| Formula | Space group | measured | Functional | Atomic volume [A^3/atom] |
|---|---|---|---|---|
| WOs2Zn | Fm-3m | - | r2SCAN meta-GGA | 14 |
| cesium silver bismuth chloride double perovskite | Fm-3m | volume 31.43 Å³/atom (293 K, diffraction) | HSE06+D3 | 31 |
| Li2BeO2 | P-3m1 | - | r²SCAN+rVV10 | 7 |
| YCu2ScTe4 | P2/m | - | HSE06 hybrid DFT | 28 |
| CuBe4 | P-3m1 | - | r2SCAN meta-GGA | 9 |
| KCuCO3 | P2_1/m | - | r²SCAN+rVV10 | 13 |
| rhodium monotelluride (RhTe) | Fm-3m | RhTe (P63/mmc): volume 19.51 Å³/atom (diffraction) | r2SCAN meta-GGA | 20 |
| Mg3Ti4C3O4 | R-3m | - | GGA-PBEsol | 10 |
| Tl2BiClF4 | P4/mmm | - | r²SCAN+rVV10 | 20 |
| Nb2Ga7C | R-3m | - | r2SCAN meta-GGA | 16 |
| lutetium trifluoride (LuF3) | Pm-3m | - | r2SCAN meta-GGA | 19 |
| MgInSiSe3 | P-31m | - | r²SCAN+rVV10 | 26 |
| disodium tellurate (Na2TeO4) | Pbam | Na2TeO4 (Pbcn): volume 13.22 Å³/atom (diffraction) | GGA-PBEsol | 13 |
| Li2CaHfS4 | C2 | - | r²SCANh | 19 |
| Cu5Sn | R32 | - | GGA-PBE | 14 |
| InSiHSe4 | P2 | - | r²SCAN+rVV10 | 25 |
| CsCdBi | P2_13 | - | GGA-PBE | 45 |
| α-germanium monotelluride | R3m | GeTe (Fm-3m): volume 27.16 Å³/atom (diffraction) | vdW-DF3-opt2 | 27 |
| (NH4)3Si4H8Cl3 | P2 | - | r²SCAN+rVV10 | 11 |
| thallium cadmium fluoride (TlCdF3) | Pm-3m | - | rev-vdW-DF2 | 17 |
| HoTl3In4 | P4/mmm | - | r2SCAN meta-GGA | 27 |
| YRu2B2C | I4/mmm | - | r2SCAN meta-GGA | 12 |
| NaVWO6 | R3 | - | r²SCAN+rVV10 | 12 |
| KInO | C2/m | - | r²SCAN+rVV10 | 22 |